Computed values

## NbTiO4 (space group Cmmm), (010) surface, 10.2 Å film
r2SCAN results
calculated energy band gap: 0.00 eV

## Na₂Mg₂SbAs (space group Pmma), (110)-oriented surface, 6.7 Å film
PBEsol results
calculated energy band gap: 0.63 eV

## Mg₃Br₅Cl, two-dimensional structure
PW91 results
calculated energy band gap: 4.85 eV

## delta-AuSn, (101̄0)-oriented surface, 7.5 Å film
PBEsol results
calculated energy band gap: 0.00 eV
lab value: bulk AuSn (B8_1, P63/mmc): band gap = 0 eV (a metal, no gap)

## KMgAs (space group P6₃mc), (112̄0)-oriented surface, 6.7 Å film
HSE06@PBE results
calculated energy band gap: 1.35 eV

## PbSi2Ge3 (space group Imm2), (010) surface, 12.2 Å film
PBE results
calculated energy band gap: 0.00 eV

## MgSnSSe (space group Cm)
PBE0@PBE results
calculated energy band gap: 1.56 eV

## Cd₂Zn₂TeSe₃ (space group Fmm2)
HSE06 results
calculated energy band gap: 1.58 eV

## spinel MgRh₂O₄
PBE results
calculated energy band gap: 1.08 eV

## B2 YRh (space group Pm3̄m), (110)-oriented surface, 4.8 Å film
rev-vdW-DF2 results
calculated energy band gap: 0.00 eV

## Sn₂S₃Se (space group Cm), two-dimensional structure, 1 layer
PBEsol+D3(BJ) results
calculated energy band gap: 1.01 eV

## chalcopyrite ZnSnP₂, (110)-oriented surface, 7.9 Å film
PBEsol results
calculated energy band gap: 0.63 eV
lab value: bulk ZnSnP2 (chalcopyrite, I-42d): band gap = 1.45 eV

## PbO (space group P4/nmm), two-dimensional structure, 1 layer
r2SCAN+rVV10 results
calculated energy band gap: 3.24 eV
lab value: bulk PbO (tetragonal alpha-PbO, P4/nmm): band gap = 1.9 eV (optical measurement)

## NiSi, (010) film, about 8 Å thick
PBEsol results
calculated energy band gap: 0.00 eV

## InAlN₂ (space group P3m1), (112̄0)-oriented surface, 10.0 Å film
revPBE+D3(BJ) results
calculated energy band gap: 1.06 eV
lab value: Al0.5In0.5N (alloy, wurtzite, P63mc): optical gap = 2.56 eV (film, sputtered on sapphire, degenerate n-type 10^20-10^21 cm-3, Burstein-Moss shifted)

## cubic HgTe (space group F4̄3m), (110)-oriented surface, 4.6 Å film
PBEsol results
calculated energy band gap: 1.32 eV
lab value: bulk HgTe (zincblende, F-43m): band gap = 0.0 eV (298 K, zero-gap, direct)